DFT results

PET-OMAD-S (machine-learned potential) gives Al1 As1 Ga1 Sb1 in C2/m, No. 12 a bulk modulus of 69 GPa.
SevenNet-0 (machine-learned potential) gives Eu1 Hf1 K1 Nb1 O6 in P4_2/mmc, No. 131 a bulk modulus of 166 GPa.
MACE-MPA-0 (machine-learned potential) gives Hf2 Ir1 O8 Ta1 in Cmm2, No. 35 a bulk modulus of 218 GPa.
PET-OMat-S+D3(BJ) (machine-learned potential) predicts that alpha-PbO2-type SnO2 has a bulk modulus of 175 GPa. As measured, it has a bulk modulus of 199 GPa (powder, X-ray diffraction in a diamond anvil cell).
GGA-PBEsol predicts that δ-YH2 in Fm-3m, No. 225 has a bulk modulus of 87 GPa. In experiments on it, the bulk modulus is 86.4 GPa.
PET-OMAD-S (machine-learned potential) predicts that H3 Mg1 Tl1 in Pm-3m, No. 221 has a bulk modulus of 41 GPa.
PET-OMat-S (machine-learned potential) gives Mg1 Mn2 Se3 in Cmcm, No. 63 a bulk modulus of 44 GPa.
PW91 gives cubic CaTiO3 a bulk modulus of 186 GPa. In the lab, CaTiO3 (Pnma) shows a bulk modulus of 176 GPa.
PET-OMat-S (machine-learned potential) gives Co1 Ni1 Ru1 Ta1 in Pmmm, No. 47 a bulk modulus of 229 GPa.
r²SCAN gives Br3 Y1 in Pm-3m, No. 221 a bulk modulus of 32 GPa.
GGA-PBEsol predicts that C1 Si7 in Pm, No. 6 has a bulk modulus of 105 GPa.
MACE-MPA-0 (machine-learned potential) predicts that C4 Ge1 Sn1 V4 in Imm2, No. 44 has a bulk modulus of 127 GPa.
SevenNet-l3i5 (machine-learned potential) predicts that P1 Zn1 Zr1 in P-62m, No. 189 has a bulk modulus of 126 GPa.
PET-OMAD-S (machine-learned potential) gives TaP in I41md a bulk modulus of 202 GPa. In experiments on TaP (I41md), the bulk modulus is 225 GPa (synchrotron XRD in a diamond anvil cell).
LDA predicts that Al2 Cd1 O6 Sn1 in P-3m1, No. 164 has a bulk modulus of 126 GPa.
PET-OMAD-S (machine-learned potential) predicts that Hf1 Mo1 N2 in C2/m, No. 12 has a bulk modulus of 281 GPa.